Boltzmann equation in r2SCAN+U predicts that scheelite-type lead(II) tungstate (I4₁/a, tetragonal) (temperature: 300) has an orientation-averaged phonon thermal conductivity at T = 300 K from r²SCAN+U Boltzmann transport calculations of 1.46 W/m·K, a lattice thermal conductivity along the least conductive direction at 300 K (BTE, r2SCAN+U) of 1.37 W/m·K, a κL,max/κL,min at 300 K from the r²SCAN+U phonon BTE of 1.10, an average phonon linewidth-to-frequency ratio at 300 K from the Boltzmann transport equation with r2SCAN+U of 4.18 % and a relative contribution of phonon coherences to the lattice thermal conductivity at 300 K (BTE, r2SCAN+U) of 22.02 %.
As measured, CuCrO2 (R-3m) has a thermal conductivity of 5.5 W/(m K) (polycrystal, 300 K). Boltzmann equation in r2SCAN+U gives cuprous chromite (P6₃/mmc, hexagonal) (temperature: 300, grain: 100) (remark: without scattering by spins) an orientation-averaged phonon thermal conductivity at T = 300 K from r²SCAN+U Boltzmann transport calculations of 68.94 W/m·K, a lattice thermal conductivity along the least conductive direction at 300 K (BTE, r2SCAN+U) of 64.17 W/m·K, a κL,max/κL,min at 300 K from the r²SCAN+U phonon BTE of 1.22 and a direction-averaged κL for 100 nm grains at 300 K from the r²SCAN+U phonon BTE of 28.11 W/m·K.
Boltzmann equation in r2SCAN+U predicts that Mg₁₁NiO₁₂ (P4/mmm, tetragonal) (temperature: 300, grain: 20) (remark: without scattering by spins) has an orientation-averaged phonon thermal conductivity at T = 300 K from r²SCAN+U Boltzmann transport calculations of 31.57 W/m·K, a lattice thermal conductivity along the least conductive direction at 300 K (BTE, r2SCAN+U) of 29.71 W/m·K, a κL,max/κL,min at 300 K from the r²SCAN+U phonon BTE of 1.09 and a mean phonon thermal conductivity κph at 300 K and 20 nm grain size calculated using r2SCAN with a Hubbard U correction of 12.4 W/m·K.
Boltzmann equation in r2SCAN+U gives MoO₂F (P6₃/m, hexagonal) (temperature: 300) (remark: without scattering by spins) an orientation-averaged phonon thermal conductivity at T = 300 K from r²SCAN+U Boltzmann transport calculations of 3.34 W/m·K.
Boltzmann equation in r2SCAN+U gives Ni₃MnO₄ (Pm3̄m, cubic) (temperature: 300, grain: 20) (remark: without scattering by spins) an orientation-averaged phonon thermal conductivity at T = 300 K from r²SCAN+U Boltzmann transport calculations of 27.77 W/m·K, a lattice thermal conductivity along the least conductive direction at 300 K (BTE, r2SCAN+U) of 27.77 W/m·K, a κL,max/κL,min at 300 K from the r²SCAN+U phonon BTE of 1.00 and a mean phonon thermal conductivity κph at 300 K and 20 nm grain size calculated using r2SCAN with a Hubbard U correction of 7.3 W/m·K.
Boltzmann equation in r2SCAN+U gives CdZn3Ni4Pd2Pt2O16 (C2) (temperature: 300, grain: 50) (remark: without scattering by spins) an orientation-averaged phonon thermal conductivity at T = 300 K from r²SCAN+U Boltzmann transport calculations of 16.18 W/m·K, a lattice thermal conductivity along the least conductive direction at 300 K (BTE, r2SCAN+U) of 15.76 W/m·K, a κL,max/κL,min at 300 K from the r²SCAN+U phonon BTE of 1.05 and a mean phonon thermal conductivity κph at 300 K and 50 nm grain size calculated using r2SCAN with a Hubbard U correction of 4.3 W/m·K.
Boltzmann equation in r2SCAN+U gives delafossite CuScO2 (R-3m) (temperature: 300, grain: 20) an orientation-averaged phonon thermal conductivity at T = 300 K from r²SCAN+U Boltzmann transport calculations of 23.82 W/m·K, a lattice thermal conductivity along the least conductive direction at 300 K (BTE, r2SCAN+U) of 19.96 W/m·K, an average phonon linewidth-to-frequency ratio at 300 K from the Boltzmann transport equation with r2SCAN+U of 1.66 %, a relative contribution of phonon coherences to the lattice thermal conductivity at 300 K (BTE, r2SCAN+U) of 0.64 % and a mean phonon thermal conductivity κph at 300 K and 20 nm grain size calculated using r2SCAN with a Hubbard U correction of 8.0 W/m·K.
Boltzmann equation in r2SCAN+U predicts that CsCu₃O₂ (P3̄m1, trigonal) (temperature: 300) has an orientation-averaged phonon thermal conductivity at T = 300 K from r²SCAN+U Boltzmann transport calculations of 1.27 W/m·K, a lattice thermal conductivity along the least conductive direction at 300 K (BTE, r2SCAN+U) of 0.50 W/m·K, a κL,max/κL,min at 300 K from the r²SCAN+U phonon BTE of 3.29, an average phonon linewidth-to-frequency ratio at 300 K from the Boltzmann transport equation with r2SCAN+U of 3.97 % and a relative contribution of phonon coherences to the lattice thermal conductivity at 300 K (BTE, r2SCAN+U) of 12.15 %.